{"compound": "MgCrPCl", "space_group": "R3m", "method": "LDA", "E_f [eV atom⁻¹]": -0.7}
{"compound": "Rh", "space_group": "Fm-3m", "method": "r2SCAN+rVV10", "elastic stiffness constant C44 [GPa]": 202.7, "measured": "C44 = 184.1 GPa (single crystal, 300 K)"}
{"compound": "Mn2SeTe", "space_group": "C222", "system": "-2% strain applied along the [001] axis", "method": "PBEsol", "longest Te–neighbour distance in the first coordination sphere [angstrom]": 2.646, "mean transverse normal strain [%]": 0.854}
{"compound": "La2RuMnO6", "space_group": "Fm-3m", "method": "HSE06", "net spin moment [μ_B/atom]": 0.3}
{"compound": "Hf2SnO6", "space_group": "P-3m1", "system": "5 GPa", "method": "PET-MAD-S 1.6+D3(BJ) (machine-learned potential)", "softest optical mode frequency at q = 0 (negative if unstable) [1/cm]": 89.66}
{"compound": "Si7C", "space_group": "P-43m", "system": "uniaxially strained by +3% along [001], zero transverse strain", "method": "PBE", "density of states within about 0.2 eV of the Fermi energy [states/eV per atom]": 0.052, "E(ε) − E(0) [meV/atom]": 8.450, "σ_uniaxial (tensile > 0) [GPa]": 5.188}
{"compound": "tetragonal LaOF", "space_group": "P4/nmm", "method": "BLYP", "atomic volume [Å³ per atom]": 17, "measured": "volume = 16.32 Å³/atom (diffraction)"}
{"compound": "luberoite (Pt5Se4)", "system": "(001)-plane biaxial strain: -4.5%", "method": "PET-OMat-S (machine-learned potential)", "atomic volume [Å³ per atom]": 18, "measured": "unstrained Pt5Se4 (P21/c): volume = 18.35 Å³/atom (diffraction)"}
{"compound": "Nb4CrCN4", "space_group": "R3m", "method": "HSE06", "net spin moment [μ_B/atom]": 0.2}
{"compound": "chalcopyrite CuInSe2", "space_group": "I-42d", "system": "-0.5% biaxial strain in the (110) plane", "method": "PBE", "strain along the (110) plane normal [%]": 0.420}
{"compound": "VAsO5", "space_group": "Pmn21", "system": "(001) biaxial strain, ε_∥ = -2.25%, ε_⊥ = 0", "method": "PET-OMat-S+D3(BJ) (machine-learned potential)", "E(ε) − E(0) [meV/atom]": 5.166, "direction-averaged in-plane stress σ_ip (positive for tension) [GPa]": -2.916}
{"compound": "TaVMoO8", "space_group": "Cm", "system": "(100)-plane biaxial strain: -1.5%", "method": "r²SCAN", "atomic volume [Å³ per atom]": 13}
{"compound": "Al5GaP6", "space_group": "P31m", "system": "(0001)-plane biaxial strain: +1.6%", "method": "PET-MAD-S 1.6 (machine-learned potential)", "E(ε) − E(0) [meV/atom]": 6.051, "direction-averaged in-plane stress σ_ip (positive for tension) [GPa]": 2.896}
{"compound": "Pb2SiC", "space_group": "P-6m2", "method": "rev-vdW-DF2", "remark": "doubtful: it relaxed to a cell whose proportions differ from the given one's by over 8%", "E_f [eV atom⁻¹]": 1.7}
{"compound": "TiO2", "space_group": "Pnma", "method": "PBE", "density [g/cm3]": 2.594, "average distance from each atom to its closest neighbor [angstrom]": 1.843, "a [angstrom]": 5.984, "b-axis lattice constant [angstrom]": 3.772, "unit-cell parameter c [angstrom]": 9.061, "minimum pair distance r_min around Ti sites [angstrom]": 1.787, "measured": "TiO2 (phase not stated): density = 4.24 g/cm³ (ceramic, true density)"}
{"compound": "CuGeO2", "space_group": "P4/nmm", "method": "LDA", "density of states within about 0.2 eV of the Fermi energy [states/eV per atom]": 0.275}
{"compound": "MgCdZnSe3", "space_group": "P3m1", "method": "PBEsol", "remark": "doubtful", "total (electronic + ionic) dielectric constant": 10}
{"compound": "Cd3SnS2Te2", "space_group": "P4/mmm", "system": "0.5 GPa", "method": "PBEsol", "density of states within about 0.2 eV of the Fermi energy [states/eV per atom]": 0.187}
{"compound": "SrCaSi", "space_group": "Pnma", "system": "(001)-plane biaxial strain: -1%", "method": "PBEsol", "remark": "doubtful: the gap is so narrow that the bands may be inverted", "harmonic mean of the directional hole effective masses [mₑ]": 0.295}
{"compound": "Ge3BiSb5Te12", "system": "free-standing 2D crystal", "method": "r²SCAN", "calculated E_g (direct) [eV]": 1.005}
{"compound": "GeSi4C5", "space_group": "I-4m2", "method": "PBE", "E_f [eV atom⁻¹]": -0.1}
{"compound": "rock-salt CdO", "method": "PBEsol", "atomic volume [Å³ per atom]": 13, "measured": "volume = 12.94 Å³/atom (diffraction)"}
{"compound": "Cu4O3", "space_group": "I41/amd", "system": "(001)-plane biaxial strain: +2.4%", "method": "LDA", "atomic volume [Å³ per atom]": 12, "measured": "unstrained Cu4O3 (I41/amd): volume = 12.09 Å³/atom (diffraction)"}
{"compound": "ZrWAs2O2", "space_group": "Cm", "system": "using the ZrWP2O2 cell parameters", "method": "r²SCAN", "calculated band gap [eV]": 0.0}